{"formula": "Mg3SnZn2O6", "sg": "Cm", "xc": "PBEsol", "volume [Å³/atom]": 12.9}
{"formula": "MgZn2O3", "sg": "Pmm2", "xc": "SevenNet-0 (machine-learned potential)", "volume [Å³/atom]": 12.4}
{"formula": "RuCo2NiSi8", "sg": "Cmmm", "case": "at 5 GPa", "xc": "GFN1-xTB (tight binding)", "volume [Å³/atom]": 14.2}
{"formula": "Ag", "sg": "C2/m", "xc": "EAM (force field)", "volume [Å³/atom]": 17.1, "experiment": "Ag (Fm-3m): volume 17.06 Å³/atom (diffraction)"}
{"formula": "sellaite (MgF2)", "case": "+0.8% uniaxial strain along [110]", "xc": "PET-OMAD-S (machine-learned potential)", "volume [Å³/atom]": 11.0, "experiment": "unstrained MgF2 (P42/mnm): volume 10.73 Å³/atom (diffraction)"}
{"formula": "TaNb2N3", "sg": "P2_1/m", "case": "+1% uniaxial strain along [001]", "xc": "PET-OMat-S (machine-learned potential)", "volume [Å³/atom]": 11.0}
{"formula": "FeCoO2", "sg": "P2/m", "case": "-0.75% biaxial strain in the (100) plane", "xc": "PBEsol", "volume [Å³/atom]": 8.9}
{"formula": "Ag2In3", "sg": "C2/m", "case": "at 2 GPa", "xc": "PET-OMat-S (machine-learned potential)", "volume [Å³/atom]": 21.5}
{"formula": "HfTiV2O8", "sg": "P2", "case": "+0.8% biaxial strain in the (001) plane", "xc": "MACE-MPA-0 (machine-learned potential)", "volume [Å³/atom]": 12.4}
{"formula": "Hf2Ta3C5", "sg": "C2/m", "xc": "r2SCAN", "volume [Å³/atom]": 11.6}
{"formula": "SrBi2TiO6", "sg": "R32", "xc": "PBEsol", "volume [Å³/atom]": 16.1}
{"formula": "Sn6SSe2Te3", "sg": "C2/m", "case": "+1% biaxial strain in the (001) plane", "xc": "PET-OMAD-S (machine-learned potential)", "volume [Å³/atom]": 28.3}
{"formula": "aluminate sodalite Cd4Al6O12S", "case": "-1% uniaxial strain along [111]", "xc": "PET-OMat-S+D3(BJ) (machine-learned potential)", "volume [Å³/atom]": 15.2}
{"formula": "Ba2ZrSnO6", "sg": "Fm-3m", "xc": "RPBE", "volume [Å³/atom]": 15.2}
{"formula": "Cu5Ta3", "sg": "P-6m2", "xc": "PBE", "volume [Å³/atom]": 15.0}
{"formula": "Zn2SSe", "sg": "P3m1", "case": "+1.5% uniaxial strain along [11-20]", "xc": "PBE", "volume [Å³/atom]": 22.0}
{"formula": "B2 CuZr", "case": "-1% biaxial strain in the (111) plane", "xc": "PET-OMat-S (machine-learned potential)", "volume [Å³/atom]": 17.2}
{"formula": "Bi2ScAlO6", "sg": "P4/mmm", "case": "at 4 GPa", "xc": "r2SCAN", "volume [Å³/atom]": 11.7}
{"formula": "CoPdNi2Si8", "sg": "Cm", "xc": "PBEsol", "volume [Å³/atom]": 13.5}
{"formula": "LuScTaNbO8", "sg": "P2", "case": "+3% biaxial strain in the (010) plane", "xc": "PBE", "volume [Å³/atom]": 12.6}
{"formula": "V3S4Se2", "sg": "P-3m1", "case": "+1% uniaxial strain along [11-20]", "xc": "PBE+D3(BJ)", "volume [Å³/atom]": 17.1}
{"formula": "Ga6AlN2As5", "sg": "Cm", "xc": "PBE", "volume [Å³/atom]": 19.6}
{"formula": "galena (PbS)", "sg": "Fm-3m", "case": "-0.75% biaxial strain in the (001) plane", "xc": "PBE", "volume [Å³/atom]": 26.7, "experiment": "unstrained PbS (Fm-3m): volume 25.98 Å³/atom (200 K, diffraction)"}
{"formula": "Zn2SeTe", "sg": "Amm2", "xc": "MS2", "volume [Å³/atom]": 22.1}